Calculated properties

When O2 Sn1 [R32] is calculated with PBEsol, the theoretical energy band gap is 2.02 eV. In the lab, O2 Sn1 (P42/mnm) shows a band gap of 3.5 eV (n-type electrode).

We ran LDA on a 2D sheet of In1 S1 Sc1 Te2 (+1% biaxial strain in its plane) and found that its theoretical energy band gap is 0.29 eV.

When F1 Hf1 N1 [P-1] (+1% biaxial strain in the (001) plane) is calculated with HSE06@PBE, the theoretical energy band gap is 4.19 eV.

When ordered Hf0.5Zr0.5O2 [P21/c] is calculated with PBE0@PBE, the theoretical energy band gap is 6.44 eV.

We ran PBEsol on Cu1 Rh1 [Cm] and found that its theoretical energy band gap is 0.00 eV.

We ran LDA on Ga1 Te4 V1 [P-6m2] and found that its theoretical energy band gap is 0.00 eV.

We ran HSE03 on Lu1 Nb1 O4 [P-4m2] and found that its theoretical energy band gap is 2.69 eV.

We ran PBEsol0 on Cd1 Cu2 Ge1 Te4 [I-4] and found that its theoretical energy band gap is 0.95 eV.

We ran r2SCAN+rVV10 on Al1 B3 N4 [C2/m] (at 2 GPa) and found that its theoretical energy band gap is 2.58 eV.

We ran r2SCAN+D4 on Ga4TeSe2S [R3m] and found that its theoretical energy band gap is 0.75 eV.

When a 2D sheet of Hf4 Pt1 S8 Se1 Te1 (+2.25% biaxial strain in its plane) is calculated with PBE, the theoretical energy band gap is 0.30 eV.

When ordered Mg0.5Zn0.5Se [R3m] is calculated with PBEsol, the theoretical energy band gap is 1.56 eV.

When Ag1 Cl6 Cs1 In1 K1 [P4/nmm] is calculated with PBEsol, the theoretical energy band gap is 0.00 eV.

We ran LDA on SnAs2P2I2 [R3m] and found that its theoretical energy band gap is 0.00 eV.

When cubic SrTiO3 is calculated with GW (G₀W₀@PBE), the theoretical energy band gap is 3.19 eV. In the lab, it shows a band gap of 3.2 eV (298 K).

We ran PBE+D3(BJ) on rock-salt AgCl [Fm-3m] (+2.4% biaxial strain in the (111) plane) and found that its theoretical energy band gap is 0.83 eV. In experiments on unstrained AgCl (Fm-3m), the band gap is 3.25 eV (0 K, indirect).

We ran r2SCAN on K2 O6 W1 Zr1 [P4/mmm] (+1.5% shear strain between [110] and [001]) and found that its theoretical energy band gap is 0.00 eV.

We ran PBEsol+D3 on LiCH3O3 [Pna21] (-1% biaxial strain in the (001) plane) and found that its theoretical energy band gap is 5.15 eV.

We ran GW (G₀W₀@PBE) on Ga1 In1 O6 Sc2 [R3] (+1.5% biaxial strain in the (0001) plane) and found that its theoretical energy band gap is 4.27 eV.

When In1 Li1 O1 [P4/mmm] is calculated with WC, the theoretical energy band gap is 0.00 eV.

We ran PBE on N4 Pb1 Si2 [Pm] and found that its theoretical energy band gap is 0.80 eV.

We ran HSE06@PBE on Na2 Nb1 O6 Ta1 [R3] and found that its theoretical energy band gap is 4.51 eV.

We ran WC on Al1 In1 Mn1 Ni1 [P4/mmm] (+3% biaxial strain in the (001) plane, other dimensions held) and found that its theoretical energy band gap is 0.00 eV.

When As1 Br1 Mo1 [P-6m2] is calculated with LDA, the theoretical energy band gap is 0.00 eV.

When Co1 Cu1 Nb1 [Imma] (+1.6% biaxial strain in the (001) plane) is calculated with PBEsol, the theoretical energy band gap is 0.00 eV.

We ran GW (G₀W₀@PBE) on Al1 Ga1 O3 [R32] (+1.5% biaxial strain in the (0001) plane) and found that its theoretical energy band gap is 5.93 eV. In the lab, Al1 Ga1 O3 (alloy, R-3c) shows a band gap of 6.45 eV (film, XPS energy-loss onset).

We ran PBE+SOC on C1 Nb2 Si1 [P4/mmm] (-1% biaxial strain in the (001) plane) and found that its theoretical energy band gap is 0.00 eV.

When ordered CdSe0.5Te0.5 [P3m1] (+3% biaxial strain in the (0001) plane, other dimensions held) is calculated with PBE0@PBE, the theoretical energy band gap is 1.46 eV.

We ran GW (G₀W₀@PBE) on wurtzite Si0.5Ge0.5 [P63mc] and found that its theoretical energy band gap is 0.89 eV. Experiment gives Si0.5Ge0.5 (alloy, amorphous) an optical gap of 1.45 eV (film, hydrogenated a-Si,Ge:H, about 50 at.% Ge, glow discharge, Tauc plot).

When Al1 Bi1 O3 [R3m] (+1.2% biaxial strain in the (0001) plane) is calculated with HSE06@PBE, the theoretical energy band gap is 4.09 eV.

When O6 Sn2 Ti1 Zr1 [Pmm2] (+3% uniaxial strain along [010], other dimensions held) is calculated with r2SCAN, the theoretical energy band gap is 1.84 eV.

We ran HSE06@PBE on S4 Se2 Sn3 [Cm] (-2.25% biaxial strain in the (001) plane) and found that its theoretical energy band gap is 1.45 eV.